With SevenNet-l3i5 (machine-learned potential), we obtain for wurtzite zinc(II) sulfide [P63mc] a cell volume per atom of 20.3 Å^3/atom. In experiments on ZnS (P63mc), the volume is 19.81 Å³/atom (diffraction).

With PBE+D3(BJ), we obtain for Ag2MnSiO4 [P-3m1] (+1.5% biaxial strain parallel to (0001)) a DOS within ~0.2 eV of EF of 0.218 states/eV per atom, a spin polarization P close to the Fermi level of -62.19 %, a largest local magnetic moment (spin contribution) of 2.583 Bohr magnetons, an E_strained − E_unstrained of 6.080 meV/atom and an average in-plane stress (σxx + σyy)/2 (tensile > 0) of 5.172 GPa.

Calculations on HfZr3O8 [P-4m2] (+1.5% biaxial strain in the (001) plane) with DFT (PBEsol) yield a theoretical lowest direct band-gap energy E_dir of 3.855 eV.

With DFT-LDA, we obtain for a freestanding sheet of AuHO2 (uniaxial strain εxx = +0.75%, x ∥ shortest lattice vector) (remark: doubtful) an electron affinity χ of 4.99 eV.

With WC, we obtain for LiMg2Hg [Fm-3m] (at the lattice parameters of LiMg2Tl) a DOS within ~0.2 eV of EF of 0.266 states/eV per atom and an average vF of 11.00 10⁵ m/s.

Calculations on LaNi3Pb2 [P6/mmm] with DFT (PBE) yield a DOS within ~0.2 eV of EF of 1.131 states/eV per atom.

Calculations on ZrNbCN [P4/mmm] with WC yield a DOS within ~0.2 eV of EF of 0.373 states/eV per atom and an average vF of 7.590 10⁵ m/s.

Calculations on CdMnTe2 [Cm] (under biaxial strain of +1.5% in the (001) plane, other dimensions fixed) with DFT (PBEsol) yield an average nearest-neighbor distance of 2.729 angstrom, a minimum distance from Cd to its nearest neighbors of 2.815 angstrom and a distance from Cd to its farthest first-shell neighbor of 2.835 angstrom.